DFT results

tungsten triselenide (P6/mmm) by PBEsol -> density 5.497 g/cm³, mean distance to the nearest neighbour 2.450 Å, lattice constant a 9.510 Å, lattice constant c 4.869 Å, mean distance from the Se site to its 2 nearest neighbours 2.455 Å
TaNb$_2$AsO$_{10}$ (Pm), uniaxial strain ε = -1% along [010] by PET-OMAD-S (machine-learned potential) -> energy relative to the unstrained cell 0.853 meV/atom, uniaxial stress, positive in tension -2.060 GPa
InAl3N4 (P3m1) by PBEsol (remark: without LO-TO splitting) -> highest zone-center phonon 807 cm⁻¹
Al$_7$PAs$_6$ (R3m) by PBE -> hole mass (harmonic mean over directions) 0.256 m_e
ordered Mg$_{0.2}$Zn$_{0.8}$S (R3m), biaxially strained by +3% in the (0001) plane by PBE0 -> calculated band gap 3.71 eV
Pd$_2$Ag$_7$Cu$_3$Sn$_4$ (Pm), uniaxial strain ε = -3.6% along [001] by PET-OMat-S (machine-learned potential) -> energy relative to the unstrained cell 3.803 meV/atom, uniaxial stress, positive in tension -1.811 GPa
CdZnSeTe (P3m1), uniaxial strain ε = +0.8% along [11$\bar{2}$0] by Stillinger-Weber (force field) -> lowest optical phonon at the zone centre (negative if imaginary) 68.78 cm⁻¹
strontium pyroniobate (Cmc2$_1$), biaxially strained by -1.5% in the (100) plane by PBEsol -> calculated smallest direct gap 2.770 eV; vs observed: unstrained Sr2Nb2O7 (layered perovskite, Cmc21): band gap 4.0 eV
WSSe, isolated sheet, -0.75% in-plane biaxial strain by PBE (remark: doubtful) -> electron affinity 3.97 eV
W$_6$CoCu (Pm$\bar{3}$) by WC -> spin polarisation near the Fermi level -22.43 %, largest spin moment on one atom 0.834 μB
tetragonal Ruddlesden-Popper Sr$_3$Hf$_2$O$_7$, biaxially strained by -0.8% in the (001) plane by MACE-MPA-0+D3(BJ) (machine-learned potential) -> volume 14.5 Å³ per atom
manganese metagermanate ilmenite by LAK -> hole mass (harmonic mean over directions) 2.624 m_e, largest spin moment on one atom 4.514 μB; vs observed: ordered moment 4.6 μB (for Mn, 4.2 K, time-of-flight neutron powder diffraction)
HfCrSb$_2$ (P$\bar{3}$m1) by WC -> magnetic moment 0.00 μB per atom
BO2N, sheet, +1% uniaxial strain in its plane, at right angles to a shortest lattice vector, other dimensions held by PBEsol -> mean distance to the nearest neighbour 1.433 Å, height between the outermost atoms 2.617 Å, shortest distance from O to its first shell of neighbours 1.369 Å, longest distance from O to its first shell of neighbours 1.498 Å
ZrSbS$_2$ (Pmm2) by r2SCAN -> density of states within about 0.2 eV of the Fermi level 0.518 states/eV per atom, mean Fermi velocity 3.960 10⁵ m/s
beta-germanium nitride (P6$_3$/m) by PBE -> volume 12.9 Å³ per atom
Ag$_5$InSnSb (Pmm2), under biaxial strain of +3% in the (001) plane, other dimensions fixed by PBEsol (remark: doubtful) -> longest distance from Sn to its first shell of neighbours 3.220 Å
BaHoMn2O6 (Cmmm) by PBE+U -> lattice constant a 7.742 Å, lattice constant b 7.963 Å, lattice constant c 7.737 Å
zirconium silicon telluride (P4/nmm) by PBE+D3(BJ) -> volume 20.7 Å³ per atom; vs observed: volume 21.66 Å³/atom (295 K, diffraction)
BaSrTiHfO$_6$ (I$\bar{4}$), biaxially strained by +1% in the (110) plane by PBEsol -> calculated smallest direct gap 2.484 eV
Au$_2$P$_3$ (C2/m), uniaxially strained by +4.5% along [001], zero transverse strain by r2SCAN -> energy relative to the unstrained cell 14.74 meV/atom, uniaxial stress, positive in tension 5.363 GPa
Zr3MoSi4 (Pm) by PBE -> density of states within about 0.2 eV of the Fermi level 0.575 states/eV per atom
Ge3Si3N8 (P-6), +2.4% biaxial strain in the (0001) plane by PBEsol -> lattice constant a 8.023 Å, lattice constant c 2.967 Å, density 4.158 g/cm³, mean distance to the nearest neighbour 1.787 Å, shortest distance from Si to its first shell of neighbours 1.763 Å, longest distance from Si to its first shell of neighbours 1.770 Å
rock-salt GeSe (Fm-3m) by LDA -> shear modulus (Hill average) 53.78 GPa, Young's modulus (Hill average) 128.5 GPa, elastic constant C11 196.0 GPa, elastic constant C12 7.22 GPa, elastic constant C44 36.22 GPa